Calculated properties

## AgAl4 (No. 166)
MACE-MPA-0 (machine-learned potential) results
average volume per atom: 16.7 Å3/atom

## InBi (indium bismuthide) (No. 129)
PBEsol results
average volume per atom: 29.1 Å3/atom
measured: volume = 29.88 Å³/atom (diffraction)

## Hg2Zn3S5 (P1), neutral Hg-on-S antisite (site 2 of 5), 30-atom cell, from the pure elements
MACE-MPA-0 (machine-learned potential) results
energy of formation: 2.99 eV

## Cu2ScGaO4 (P-3m1)
PBEsol results
average ε∞: 6.064
directionally averaged long-wavelength refractive index: 2.463

## Hf3ZrPt4Ge4 (P-43m)
PBEsol results
average volume per atom: 19.1 Å3/atom

## MgCu2 (R-3m), In substituting for Mg, under -1.5% of biaxial strain in the (111) plane, 1 in 8
PBEsol results
near-Fermi-level density of states (DOS, window half-width ≈ 0.4 eV): 0.376 states/eV per atom

## LaSO (Cmce), (110) surface, 5.4 Å film
HSE06@PBE results
VBM depth below vacuum: 4.66 eV

## Cd3SSe2 (No. 71), (001) surface, slab thickness = 11.8 Å
HSE06 results
VBM depth below vacuum: 5.49 eV

## ZnO (P42/mnm), (110) surface, 17.6 Å film
HSE06@PBE results
VBM depth below vacuum: 7.36 eV
measured: ZnO (P63mc): ionisation energy = 7.82 eV (photoemission threshold)

## Li4AlGa3O8 (No. 1)
SevenNet-l3i5 (machine-learned potential) results
aggregate shear-wave velocity VS: 3.567 km s⁻¹
Debye temperature ΘD from the average sound velocity: 530.7 K

## InGa3N3As (Cm)
PBEsol results
remark: doubtful: the cell and its end members may not have kept one structure
enthalpy of mixing ΔH_mix from the Cm end members In4N3As and Ga4N3As: 55.84 meV atom⁻¹

## CdZn5S6 (P3m1), neutral S vacancy (site 2 of 6), 48-atom cell, from the pure elements
LDA results
remark: doubtful: it includes the strain energy of another functional's geometry
energy of formation: 4.18 eV